With HSE06@PBE, we obtain for chalcopyrite MgN2Si (pressure: 5 GPa) a theoretical bandgap of 4.80 eV. In experiments on MgN2Si (wurtzite-type superstructure, orthorhombic, Pna21) at ambient pressure, the band gap is 5.6 eV (powder, X-ray absorption and emission spectroscopy).

With DFT-LDA, we obtain for HfTaN2 (space group P-6m2) (at 2 GPa) a density of states N(E) averaged over approximately EF ± 0.2 eV of 0.319 states/eV per atom and an average Fermi velocity of 4.976 10⁵ m/s.

Calculations on the Pt-Pd-Ni compound PtPdNi2 (space group No. 160) (lattice fixed to that of FePdNi2) with WC yield a net magnetic moment μ of 0.45 μB/atom.

With PET-OMat-S (machine-learned potential), we obtain for the Ta-Nb-Mo compound TaNbMo2 (space group No. 44) a lowest optical phonon frequency at Γ (imaginary shown as negative) of 156.0 cm^-1.

With GFN1-xTB (tight binding), we obtain for AlGa3P3Sb (space group No. 25) a lowest optical phonon frequency at Γ (imaginary shown as negative) of 40.31 cm^-1.

Calculations on ScTaO4 (scandium tantalum oxide) (space group No. 115) with GGA-PBEsol (remark: without LO-TO splitting) yield an ω_max(Γ) of 682 cm^-1.

Calculations on MgCdZn4O6 (magnesium cadmium zinc oxide) (space group No. 10) (+0.8% (001) biaxial strain) with GGA-PBEsol yield an energy relative to the unstrained structure of 1.106 meV atom⁻¹ and a direction-averaged in-plane stress σip (positive for tension) of 2.338 GPa.

Calculations on Pd (space group No. 225) with GGA-PBEsol yield an average volume per atom of 14.5 Å³/atom. In the lab, it shows a volume of 14.71 Å³/atom (diffraction).

Calculations on Al3InP4 (aluminum indium phosphide) (space group No. 215) (-0.5% (001) biaxial strain) with PBE+D3 yield a lowest optical phonon frequency at Γ (imaginary shown as negative) of 96.05 cm^-1.

With RPBE, we obtain for ScAlN2 (space group Pmmn) an average volume per atom of 10.3 Å³/atom.

With DFT-LDA, we obtain for Pt (space group Fm-3m) a bulk elastic modulus of 303 GPa. Measurements on it find a bulk modulus of 288.4 GPa (extrapolated to 0 K).

With GGA-PBEsol, we obtain for a 2D form of Mg2SnBr6 (magnesium tin bromide) (strained -1.6% along both in-plane axes) an ionization energy of 6.15 eV.

With PET-OMat-S (machine-learned potential), we obtain for B20 GeRu (space group No. 198) (+1.5% (001) biaxial strain) an average volume per atom of 14.8 Å³/atom.

Calculations on a 2D form of VCrBr6 (vanadium chromium bromide) (lattice fixed to that of VCrCl6) with GGA-PBEsol yield a density of states N(E) averaged over approximately EF ± 0.2 eV of 0.841 states/eV per atom, a spin polarization near the Fermi level of 100 % and a maximum site-projected spin moment of 2.866 Bohr magnetons.

Calculations on Cu3SnO (copper tin oxide) (space group No. 115) with GGA-PBE yield a density of 7.165 g/cm³, a mean distance to the closest neighbouring atom of 2.276 Å, a cell length a of 3.767 Å, a c-axis length of 5.315 Å and an average distance from the Cu site to its 2 nearest neighbors of 2.232 Å.

With GGA-PBE, we obtain for GeMg2O6Ti (space group No. 146) (+0.8% (0001) biaxial strain) a conduction-band effective mass of 1.32 mₑ.

With MS2, we obtain for SnWO5 (space group Cc) (at 4 GPa) (remark: doubtful) a reciprocal of the direction-averaged inverse hole effective mass of 7.239 mₑ.

With GGA-PBEsol, we obtain for SnHfN2 (tin hafnium nitride) (space group No. 46) (lattice fixed to that of SnGeN2) a mean distance to the closest neighbouring atom of 2.005 Å and an average distance from the Hf site to its 4 nearest neighbors of 1.980 Å.

With GGA-PBEsol, we obtain for the Li-Au-Cu-Cd compound Li2AuCuCd4 (space group No. 160) an average volume per atom of 16.8 Å³/atom.

With GGA-PBE, we obtain for sphalerite TeZn (-0.8% strain applied along the [001] axis) (remark: doubtful) an average ε∞ of 9.115. Experiment gives unstrained TeZn (cubic, F-43m) an electronic permittivity of 7.3 (300 K).

Calculations on Zn3PSb (space group Pmm2) with GGA-PBEsol yield a heat of formation of 0.01 eV per atom.

With GGA-PBE, we obtain for As2GaIn2N (space group No. 156) (pressure: 3 GPa) a relative volume variation of -4.796 %.

With GGA-PBEsol, we obtain for GaAlPSb (space group P3m1) (remark: without LO-TO splitting) an ω_max(Γ) of 416 cm^-1.

With DFT-LDA, we obtain for BAs (space group P63/mmc) (+0.5% biaxial strain in the (0001) plane) an energy relative to the unstrained structure of 1.220 meV atom⁻¹ and a direction-averaged in-plane stress σip (positive for tension) of 2.321 GPa.

Calculations on SrCo2As2 (strontium cobalt arsenide) (space group No. 139) (sheared by +4.5% between the [001] and [110] axes) with GGA-PBEsol yield a density of states N(E) averaged over approximately EF ± 0.2 eV of 0.714 states/eV per atom, a spin polarization near the Fermi level of 28.24 %, a maximum site-projected spin moment of 0.430 Bohr magnetons, an energy relative to the unstrained structure of 5.101 meV atom⁻¹ and a τ_shear of 2.072 GPa.

Calculations on SnPbGe2 (tin lead germanide) (space group No. 25) (sheared by +1.5% between the [010] and [100] axes) with MACE-MPA-0 (machine-learned potential) yield an energy relative to the unstrained structure of 0.165 meV atom⁻¹ and a τ_shear of 0.116 GPa.

With GGA-PBE, we obtain for B1 CSi a density of states N(E) averaged over approximately EF ± 0.2 eV of 0.151 states/eV per atom, an average Fermi velocity of 4.964 10⁵ m/s and a total-energy difference E − E_P63mc of 736.1 meV atom⁻¹.

With WC, we obtain for the Ni-Cu-Al compound Ni3Cu2Al5 (space group No. 123) (+1.5% strain applied along the [110] axis) (remark: doubtful: the k-mesh, or the interpolation on it, may be too coarse) a density of states N(E) averaged over approximately EF ± 0.2 eV of 0.273 states/eV per atom.

With revPBE, we obtain for the Fe-Ir-Ni compound FeIr2Ni (space group No. 187) (lattice fixed to that of FeCo2Ni) a density of states N(E) averaged over approximately EF ± 0.2 eV of 1.141 states/eV per atom and an average Fermi velocity of 3.603 10⁵ m/s.

Calculations on La2FeAlO6 (lanthanum iron aluminum oxide) (space group No. 123) with DFT-LDA (remark: doubtful) yield a net magnetic moment μ of 0.25 μB/atom.

Calculations on In2GaAlP4 (indium gallium aluminum phosphide) (space group No. 115) (ε_biax = +1% in the (001) plane, all other strains zero) with GLLB-SC yield a reciprocal of the direction-averaged inverse hole effective mass of 0.254 mₑ.

With DFT-LDA, we obtain for GeSi7 (space group No. 25) (sheared by +3% between the [100] and [010] axes) (remark: doubtful: the gap is so narrow that the bands may be inverted) a reciprocal of the direction-averaged inverse hole effective mass of 0.206 mₑ.